Q: What does HSE06 give for ordered In0.375Ga0.625P (Fmm2)?
A: The calculated widest gap near the Fermi level is 2.082 eV and the calculated gap between filled and empty levels is 2.082 eV.

Q: What does GW (G₀W₀@HSE06) give for In3AlAs4 (Amm2)?
A: The calculated widest gap near the Fermi level is 0.922 eV and the calculated gap between filled and empty levels is 0.922 eV.

Task: estimate the CAM-B3LYP result for a neutral sulfur-site vacancy (site 5 of 5) in ordered Mg0.4Cd0.6S (R3m) (supercell of 30 atoms).
Answer: calculated widest gap near the Fermi level 4.821 eV and calculated gap between filled and empty levels 4.821 eV

Q: What does r2SCAN+D3(BJ)-ATM give for rubidium-site strontium in RbCN5O2 (P1) (1 of 4 replaced)?
A: The calculated widest gap near the Fermi level is 2.581 eV and the calculated gap between filled and empty levels is 0.018 eV.

Q: What does N12-SX give for sulfur-site bismuth (site 1 of 3) in Cu2CdSiS4 (Pmn2_1) (1 of 16 replaced) (remark: doubtful)?
A: The calculated widest gap near the Fermi level is 0.808 eV.
In experiments on undoped Cu2CdSiS4 (Pmn21), the band gap is 2.52 eV (powder, UV/Vis/NIR diffuse reflectance).

Task: estimate the DD-RSH-CAM result for tungsten-site rhodium in tungstenite (tungsten disulfide) (P6_3/mmc) (1 of 8 replaced) (remark: doubtful).
Answer: calculated widest gap near the Fermi level 0.239 eV, calculated gap between filled and empty levels 0.000 eV, net spin moment of the cell 1.003 μB and largest spin moment on one atom 0.388 μB
When undoped WS2 (2H, P63/mmc) is measured, the band gap is 1.35 eV (bulk).

Task: estimate the TASK result for Se substituting for Te in 2H-MoTe2 (P63/mmc) (25% Se).
Answer: calculated widest gap near the Fermi level 0.717 eV and calculated gap between filled and empty levels 0.717 eV
Experiment gives undoped MoTe2 (P63/mmc) a band gap of 1.0 eV (single crystal, resistivity versus temperature).

Q: What does HSE06 give for tin-site lead in Sn6SiO8 (I-4m2) (1 of 12 replaced)?
A: The calculated widest gap near the Fermi level is 2.123 eV and the calculated gap between filled and empty levels is 2.123 eV.

Q: What does HSE06 give for barium-site strontium in cubic double perovskite Ba2ZnReO6 (1 of 8 replaced)?
A: The calculated widest gap near the Fermi level is 1.661 eV, the calculated gap between filled and empty levels is 0.476 eV, the net spin moment of the cell is 4 μB and the largest spin moment on one atom is 0.779 μB.

Task: estimate the PBEsol0 result for a neutral mercury-on-magnesium antisite defect in ordered Mg0.5Hg0.5Se (I-42d) (supercell of 32 atoms).
Answer: calculated widest gap near the Fermi level 1.927 eV and calculated gap between filled and empty levels 1.927 eV

Q: What does OFR2 give for AlBNP (Pmc21)?
A: The calculated widest gap near the Fermi level is 0.899 eV and the calculated gap between filled and empty levels is 0.899 eV.

Task: estimate the r2SCAN result for phosphorus-site tin in Al8PAs6Sb (Pmm2) (1 of 4 replaced).
Answer: calculated widest gap near the Fermi level 0.813 eV and calculated gap between filled and empty levels 0.000 eV

Task: estimate the HSE06 result for a neutral silicon-site vacancy in Li4Sr3Si2N6 (C2/m) (supercell of 45 atoms).
Answer: calculated widest gap near the Fermi level 0.914 eV, calculated gap between filled and empty levels 0.000 eV, net spin moment of the cell 4 μB and largest spin moment on one atom 0.741 μB

Q: What does MN15 give for cobalt-site manganese in AuCoS2 (R-3m) (1 of 7 replaced)?
A: The calculated widest gap near the Fermi level is 2.277 eV, the calculated gap between filled and empty levels is 2.277 eV, the net spin moment of the cell is 4 μB and the largest spin moment on one atom is 3.768 μB.

Task: estimate the HSE06 result for B3Sb2As (P3m1).
Answer: calculated widest gap near the Fermi level 1.282 eV and calculated gap between filled and empty levels 1.282 eV

Q: What does r2SCAN0 give for Ag6GeSO8 (I41/amd) (remark: doubtful)?
A: The calculated widest gap near the Fermi level is 1.729 eV.